CoNiGeSi [P2_1/m, #11], (010) slab, 4.9 Å film by SevenNet-l3i5 (machine-learned potential) → surface energy 1.4 J/m2
alpha-zirconium monosilicide, neutral vacancy on the Si sublattice, 32-atom cell, Zr-rich by r2SCAN meta-GGA → formation enthalpy 1.0 eV
GeSiO4 [C2221], (110) surface, 15.2 Å film by vdW-DF-cx → electron affinity (EA) 4.4 eV
HfZrSeS5, two-dimensional structure by SCAN (remark: doubtful) → ionisation energy 6.0 eV
Ga2Al3AsSb4 [Imm2], (100) surface, 4.3 Å film by DFT-LDA → ionisation energy 5.1 eV
SnSSe [P3m1, #156] by HSE06 hybrid DFT → calculated widest DOS gap near the Fermi level EF 1.115 eV, calculated E_gap (HOMO-LUMO) 1.115 eV; vs lab value: SnSSe (alloy, P-3m1): band gap = 1.59 eV (nanostructure, diffuse reflectance)
permingeatite (Cu3SbSe4) by WC (remark: doubtful: it includes the strain energy of another functional's geometry) → enthalpy of formation -0.1 eV atom⁻¹; vs lab value: formation enthalpy = -178.6 kJ/mol (298 K, EMF)
Sc2In, slab cut parallel to the (10-10) plane, about 9 Å thick, with Hf for the outermost Sc by DFT-LDA → mean density of states in a window of roughly ±0.2 eV centred on EF 1.237 states/eV per atom
Pb4SiGe [P4/mmm], (101) surface, 4.1 Å film by PW91 (remark: doubtful) → mean density of states in a window of roughly ±0.2 eV centred on EF 0.411 states/eV per atom
Co3Pt2Cu3 [P-4m2, #115], Ir-on-Pt substitution (next to 4 Co and 8 Cu), 12.5% Ir by DFT (PBE) → mean density of states in a window of roughly ±0.4 eV centred on EF 1.045 states/eV per atom, spin polarization near the Fermi level -63.48 %, total magnetic moment per cell 25.41 μ_B, largest on-site spin moment 1.869 μ_B
TaMo2C3 [P-6m2] by DFT (PBE) → mean density of states in a window of roughly ±0.4 eV centred on EF 0.402 states/eV per atom
ZnRh2O4 (zinc rhodium oxide) [Fd-3m, #227], neutral vacancy on the Rh sublattice, 56-atom cell, from the pure elements by DFT (PBE) → formation enthalpy 0.8 eV
W2B [I4/mcm], neutral H interstitial, under -2% of biaxial strain in the (001) plane, 24-atom cell, B-rich by PET-OMat-S (machine-learned potential) → formation enthalpy 0.8 eV
BaZnBO3F [P-6, #174], neutral vacancy on the F sublattice, 28-atom cell by PBE+D3 (remark: doubtful) → total magnetic moment per cell 0.000 μ_B, largest on-site spin moment 0.000 μ_B
InSbSeTe2 [R3m], Mg substituting for Sb, 14.3% Mg by rev-vdW-DF2 → a-axis lattice constant 4.191 angstrom, unit-cell parameter c 29.21 angstrom, mean dopant–neighbour distance over the 6 closest atoms 2.896 angstrom, volume change per atom -1.735 %
Al3GaAs4 [P-43m, #215] by DFT (PBE) → volume per atom 24 Å³ per atom